orthorhombic BaCa3ZnAg [Imm2] by optB86b-vdW → calculated energy gap 0.00 eV
Zn4SSeTe2 [R3m] by HSE06 → calculated energy gap 1.34 eV
rhombohedral ZnS [R3m], under biaxial strain of +4.5% in the (0001) plane, other dimensions fixed by DD-r2SCANH → calculated energy gap 3.35 eV; vs experiment: unstrained ZnS (β (cubic)): band gap 3.6 eV (direct)
rhombohedral Be3MgS2Se2 [R3m] by HSE06 → calculated energy gap 2.88 eV
orthorhombic ordered BaMgSe0.5S1.5 [Pmm2], uniaxial ε_[001] = +2%, ε_⊥ = 0 by TASK → calculated energy gap 3.63 eV
tetragonal Bi2OS2 [P4/nmm], [001], [100] shear strain component = +4.5% by GAM → calculated energy gap 1.07 eV; vs experiment: unstrained Bi2OS2 (tetragonal layered, CeOBiS2 type, P4/nmm): band gap 0.99 eV (powder, diffuse reflectance)
In4AlN5 [R3m] by HSE06 → calculated energy gap 0.97 eV
trigonal BaSrZn2SiAl [P3m1] by HSE06 → calculated energy gap 0.00 eV